DFT results

| compound | space group | case | functional | remark | result | lab value |
|---|---|---|---|---|---|---|
| NiGa4 | I4/mmm, No. 139 | (101) surface plane, spin-restricted | r2SCAN meta-GGA | - | work function φ 4.34 eV | - |
| weberite-type Ag2Te2O7 | - | (130) surface plane | r2SCAN meta-GGA | - | specific surface energy 0.88 J m⁻² | - |
| Ba2Ti2Si2O | I4/mmm | - | r2SCAN meta-GGA | - | magnetic moment 0.07 μB per atom | - |
| xenotime yttrium phosphate | - | (100) surface plane | r2SCAN meta-GGA | - | ionisation energy 7.54 eV | - |
| LiVB3 | R-3m, No. 166 | - | r2SCAN meta-GGA | - | magnetic moment 0.00 μB per atom | - |
| HgZn3Ga4As4Te4 | Pm | - | r2SCAN+rVV10 | - | volumetric mass density 5.97 g/cc; decomposition energy ΔE_d (compound minus competing phases) 44 meV/atom; atomisation energy per atom 2.91 eV per atom | - |
| Cd3BeS4 | I-42m | - | r2SCAN meta-GGA | - | magnetic moment 0.00 μB per atom | - |
| LiNi2Ge2 | P-3m1, No. 164 | (10-10) surface plane, spin-restricted | r2SCAN meta-GGA | - | work function φ 3.30 eV | - |
| Ca3BN3 | P4/mmm | - | DD-r2SCANH | - | difference between the lowest direct and fundamental band gaps (E_dir − E_g) in DD-r2SCANH 0.01 eV | - |
| BaTh5P6 | P-3m1, No. 164 | - | r2SCAN meta-GGA | - | volumetric mass density 7.69 g/cc; decomposition energy ΔE_d (compound minus competing phases) 6 meV/atom; atomisation energy per atom 6.02 eV per atom; N(E_F) 0.48 per eV per atom | - |
| La5Au2Bi3Sb2 | P-3m1 | (01-14) surface | r2SCAN meta-GGA | on (01−14), next to Au and La | energy of dissociatively adsorbed H2 with adjacent fragments, using the r²SCAN functional -0.44 eV | - |
| MgSn2F9 | P-1, No. 2 | - | r2SCAN meta-GGA | - | bulk modulus B 21 GPa | - |
| RhAuAl2 | Cmme, No. 67 | - | r2SCAN meta-GGA | - | magnetic moment 0.00 μB per atom | - |
| Y2HfO5 | P-1 | (-112) surface, against: GaAs | band alignment (HSE06, as a correction to r2SCAN) | - | HSE06 conduction band offset relative to GaAs 2.60 eV; HSE06 valence band offset (hole barrier) from GaAs 1.75 eV; lower of the electron and hole barriers from GaAs (HSE06, most stable facet) 1.75 eV | - |
| Pd3Bi2S2 | I213, No. 199 | - | DFT (PBEsol) | - | bulk modulus B 76 GPa | - |
| BaLa47Ni15C | Cm | - | r2SCAN meta-GGA | the magnetic order is undecided | maximum magnetic moment on an individual atom 0.08 μ_B; volume magnetization μ_0M 0.01 T; magnitude of the spin polarisation of the Fermi-level density of states 2 % | - |
| SrSnN2 | I-42d, No. 122 | - | HSE06 hybrid DFT | - | HSE06 hole complexity factor 1.7; smallest eigenvalue of the HSE06 hole effective mass tensor 0.44 mₑ; m_h* in the heaviest direction (HSE06) 2.30 mₑ; minimum vertical separation between the two highest valence bands near the VBM (HSE06) 0.58 eV; assured valence-band Fermi surface complexity factor N_v*K* from HSE06 1.7; assured hole DOS mass m_dh calculated with the HSE06 hybrid functional 1.33 mₑ | - |
| NiInO3 | Pnma | - | r2SCAN meta-GGA | - | elongation of the equilibrium morphology 1.01; flatness of the equilibrium crystal shape 1.16; weighted surface energy of the Wulff shape 1.33 J m⁻²; formation energy of a 5 nm nanoparticle -1.305 eV per atom; Wulff shape sphericity Ψ 0.92 | - |
| NaLa2CoZnB | P4/nmm, No. 129 | - | r2SCAN+rVV10 | - | magnetic moment 0.02 μB per atom | - |
| AgMg2InTe4 | P-42m, No. 111 | - | r2SCAN meta-GGA | - | ΔE_f -0.70 eV per atom | - |
| SiBAsO6 | P1, No. 1 | - | r2SCAN+rVV10, without spin-orbit coupling, over all directions | - | average electron effective mass 0.69 mₑ | - |
| Mg7Pt23Au4 | Cmmm, No. 65 | temperature: 1200 | PET-MAD, by classical dynamics | - | linear thermal expansivity α averaged over 300–1200 K in MD with a foundation potential 15.4 10⁻⁶/K | - |
| Ba2Mg(BO3)2 | R-3m, No. 166 | - | r2SCAN+rVV10 | - | shear modulus μ 31 GPa; elastic modulus 85 GPa | - |
| Sc5Co4Ni4Si2 | I41/a | - | r2SCAN meta-GGA | - | volumetric mass density 6.09 g/cc; decomposition energy ΔE_d (compound minus competing phases) 47 meV/atom; atomisation energy per atom 5.01 eV per atom; N(E_F) 0.63 per eV per atom | - |
| alpha-gallium phosphate | P3121, No. 152 | - | HSE06 hybrid DFT | - | theoretical minimum vertical gap between the valence and conduction bands 6.77 eV; volumetric mass density 3.42 g/cc | band gap 7.1 eV, density 3570 kg/m³ |
| Fe4GaB4 | Immm, No. 71 | - | r2SCAN meta-GGA | - | ΔE_f -0.19 eV per atom | - |
| PrNiSb | F-43m, No. 216 | (110) surface plane, spin-restricted | r2SCAN+rVV10 | - | specific surface energy 1.36 J m⁻² | - |
| NaTaO3 | R-3 | - | r2SCAN meta-GGA | - | magnetic moment 0.00 μB per atom | - |
| Mg4ZnS5 | I4/m, No. 87 | (310) surface plane | r2SCAN+rVV10 | - | specific surface energy 0.60 J m⁻² | - |
| Tl4ZrTe4 | R-3 | (41-50) surface | r2SCAN+rVV10 | - | specific surface energy 0.25 J m⁻² | - |
| Rb2Ta2MoTeO12 | C2 | - | HSE06 hybrid DFT | - | magnetic moment 0.00 μB per atom | - |
| orthorhombic Ba2SiO4 | Pnma | (010) surface | r2SCAN meta-GGA | - | specific surface energy 0.81 J m⁻² | - |